DFT (PBEsol) gives the La_Y defect in Y₂Pt₃NiGe₄ (C222) (1 in 6) an energy of substitution of -0.2 eV. r2SCAN meta-GGA predicts that La2PdZnAs2O2 (P-4m2) has a lattice parameter a of 4.092 Å and a unit-cell edge length c of 8.983 Å. HSE06 hybrid DFT predicts that a (0 0 1) slab of PdAu₂Al₆ (Immm) (6.3 Å film) (remark: doubtful) has an electronic DOS in a window of about ±0.2 eV centered on the Fermi energy of 0.338 states/eV per atom. r2SCAN+D3(BJ)-ATM predicts that a (112̄0) slab of CaNbO₃ (R3c) (5.6 Å film) has an electron work function of 2.7 eV. r2SCAN+rVV10 gives a neutral H interstitial in AgCuO2 (P63/mmc) (32-atom cell) (remark: doubtful: the run may have ended in a false, metastable or unconverged electronic or spin state) an electronic DOS in a window of about ±0.4 eV centered on the Fermi energy of 0.210 states/eV per atom, a DOS spin polarization near E_F of -11.53 % and a net μ_spin per cell of 13.83 μB. r2SCAN+SOC predicts that the V_Bi× defect in Pd₆AgBi (P4/mmm) (32-atom cell, from the pure elements) (remark: doubtful: it includes the strain energy of another functional's geometry) has an E_form of 2.6 eV. DFT-LDA predicts that Ti3Ru (Immm) has a bulk modulus B_0 of 168 GPa. HSE06 hybrid DFT gives the (101) surface of Co4CuAl5 (P4/mmm) (11.1 Å film) (remark: doubtful: it includes the strain energy of another functional's geometry) a specific surface energy of 1.5 J m-2. SCAN+rVV10 predicts that a (0 1 0) slab of KNaC₂ (Pnma) (8.2 Å film) has an electron affinity of 0.8 eV. HSE12s predicts that a thin (100)-oriented layer of Ca₂CuFeO₃S (about 8 Å thick, with Al for the outermost Fe) has a magnetic moment of 0.3 μB per atom. DFT (PBEsol) predicts that a neutral Ti vacancy (3-fold site) in Ti3Ta2Al2C3 (R-3m) (40-atom cell, from the pure elements) has an E_form of 6.2 eV. MACE-MPA-0 (machine-learned potential) predicts that BaYPt2P2 (P-3m1) (remark: without LO-TO splitting) has a highest optical phonon frequency at Γ of 255 1/cm. WC predicts that the (010) surface of MgMnF4 (C2/c) (10.8 Å film) has an ionization potential (IP) of 5.7 eV. r2SCAN+rVV10 gives a (1 1 0) slab of CoNiAs (F4̄3m) (5.7 Å film) an electron work function of 4.7 eV. r2SCAN meta-GGA predicts that the Ge_Sn defect in Sr₂SnO₄ (Pbam) (1 in 4) has a lattice parameter a of 6.114 Å, a b-axis length of 9.856 Å, a unit-cell edge length c of 3.467 Å, a mean distance between the dopant and its 6 nearest neighbours of 2.226 Å and a volume change per atom of 0.733 %. r2SCAN+SOC predicts that Sc₃VRu₄ (P4/mmm) has a calculated bandgap energy of 0.0 eV. r2SCAN-L predicts that the (10-11) surface of Sc4S (R-3m) (11.7 Å film) has an electron work function of 2.9 eV. r2SCAN meta-GGA predicts that Mg₃Zn₈Sn (P3m1) has a lattice parameter a of 5.168 Å and a unit-cell edge length c of 8.654 Å. sX-LDA predicts that a (112̄0) slab of MgPbSe₂ (R3m) (6.0 Å film) has an ionization potential (IP) of 5.5 eV. rev-vdW-DF2 gives the Mg_Pd× defect in Mg₄PdAg₂ (R3̄m) (28-atom cell, from the pure elements) (remark: doubtful: it includes the strain energy of another functional's geometry) an E_form of 1.5 eV. DFT-LDA gives TlCdFBr₂ (P2₁/m) a V/N of 25 Å³/atom. GAM gives a (0 0 1) slab of clinocervantite (SbO₂) (9.1 Å film) an electron work function of 5.1 eV. PET-MAD-S 1.6 (machine-learned potential) predicts that PbGe₃Sn₈S₈Te₂Se₂ (Cm) has an enthalpy of formation of -0.3 eV per atom. r2SCAN+SOC predicts that Ta₂AlC MAX phase (P6₃/mmc) has an electronic DOS in a window of about ±0.4 eV centered on the Fermi energy of 0.290 states/eV per atom. SevenNet-l3i5 (machine-learned potential) predicts that NbNi₃ (P6₃/mmc) has a V/N of 12 Å³/atom. Experimentally, NbNi3 (Pmmn) has a volume of 12.32 Å³/atom (diffraction). SCAN predicts that Cd₈PS₅Te₂ (P4̄2m) (far pair) (remark: doubtful: the moment doesn't fit the electron count, so bands are partly filled on this k-mesh) has a net μ_spin per cell of 0.651 μB and a maximum site-projected spin moment of 0.183 μB. HSE06 hybrid DFT gives a (1 0 1) slab of SrSc₂In₃ (P4/mmm) (10.4 Å film) an electronic DOS in a window of about ±0.2 eV centered on the Fermi energy of 0.454 states/eV per atom. HSE06 hybrid DFT predicts that a (110) film of Sc4RhGa3 (about 9 Å thick) has an electronic DOS in a window of about ±0.2 eV centered on the Fermi energy of 0.538 states/eV per atom. r2SCAN meta-GGA predicts that the V_K× defect (next to 1 Sb) in K₂Ca₂SbBi (P4mm) (24-atom cell) has a calculated largest gap near E_F of 1.607 eV and a calculated E_LUMO − E_HOMO of 0.000 eV. DFT (PBEsol) gives Y₃Ga (Cmmm) a bulk modulus B_0 of 50 GPa. HSE06 hybrid DFT gives the (100) surface of Ba2Pt2In (C2/c) (10.1 Å film) (remark: doubtful: it includes the strain energy of another functional's geometry) a specific surface energy of 0.6 J m-2. r2SCAN meta-GGA predicts that a thin (001)-oriented layer of AuBi (about 12 Å thick) has an electron work function of 4.5 eV.